| Compound | Space group | System | Method | Remark | Result | measured |
|---|---|---|---|---|---|---|
| In6N3PAs2 | P31m | (10-10) surface, 11.5 Å film | DFT-HSE06 | - | theoretical band gap 0.33 eV | - |
| MoCr2 | Fd-3m | neutral Mo vacancy, 24-atom cell | SCAN | - | D(E) averaged from about 0.4 eV below to about 0.4 eV above EF 1.005 states/eV per atom | - |
| trigonal LaNi3GaB (lanthanum nickel gallium boride) | P-31m | neutral Ni on the Ga site (Ni_Ga), 36 atoms/cell | DFT-PBEsol | - | D(E) averaged from about 0.4 eV below to about 0.4 eV above EF 0.584 states/eV per atom | - |
| tetragonal V7Ge (vanadium germanide) | I4/mmm | - | DFT-r2SCAN | - | unit cell dimension a 4.231 Å; cell length c 11.95 Å; crystal density 6.662 g/cc; average nearest-neighbor distance ⟨dNN⟩ 2.565 Å; shortest interatomic distance 2.545 Å | - |
| tetragonal Cu8Si (copper silicide) | I4/mmm | (1 0 0) face, film thickness 11.3 Å | DFT-HSE06 | doubtful: it includes the strain energy of another functional's geometry | surface energy per unit area 1.46 J m-2 | - |
| cubic intermetallic TaV2Ru | F-43m | (1 1 0) face, film thickness 6.5 Å | DFT-HSE06 | doubtful: it includes the strain energy of another functional's geometry | surface energy per unit area 3.03 J m-2 | - |
| NaCl-type strontium oxide | - | - | GW (G₀W₀@HSE06) | - | theoretical max. energy gap near EF 5.296 eV; theoretical gap between the highest occupied and lowest unoccupied levels 5.296 eV | band gap 5.8 eV |
| tetragonal K2NaNbO4 (potassium sodium niobium oxide) | I-4 | (1 0 0) face, film thickness 11.4 Å | HSE12s | doubtful: it includes the strain energy of another functional's geometry | surface energy per unit area 0.40 J m-2 | - |
| triclinic Ga8Te3SeS4 | P1 | neutral Se self-interstitial (Se_i), 32-site supercell, all Δμ = 0 relative to the elemental phases | PBEsol+D3(BJ) | doubtful: it includes the strain energy of another functional's geometry | ΔEf 0.93 eV | - |
| rhombohedral InGaAl3Sb5 (indium gallium aluminum antimonide) | R3m | (11-20) face, film thickness 6.6 Å | DFT-HSE06 | - | E_vac − E_VBM 5.17 eV | - |
| orthorhombic AgSbSe | Pnma | (0 1 0) face, film thickness 4.3 Å | DFT-r2SCAN | - | surface energy per unit area 0.31 J m-2 | - |
| tetragonal intermetallic Rh5Pt2 | I4/mmm | (1 0 0) face, film thickness 4.0 Å | DFT-PBEsol | - | D(E) averaged from about 0.2 eV below to about 0.2 eV above EF 2.399 states/eV per atom | - |
| tetragonal intermetallic PtCu | I41/amd | - | HISS | - | D(E) averaged from about 0.4 eV below to about 0.4 eV above EF 0.430 states/eV per atom | - |
| trigonal cesium hexachlorostannate | P-3m1 | (10-10) face, film thickness 6.2 Å | HISS | - | E_vac − E_CBM 2.73 eV | - |
| orthorhombic PbSbO2I | Cmcm | (1 0 0) face, film thickness 5.7 Å | DFT-HSE06 | - | theoretical minimum direct band gap 2.425 eV | bulk PbSbO2I (alloy, I4/mmm): band gap 2.48 eV (UV/Vis diffuse reflectance) |
| Y3Sc7 | C2/m | (010) surface, 4.7 Å film | DFT-PBEsol | - | WF 2.86 eV | - |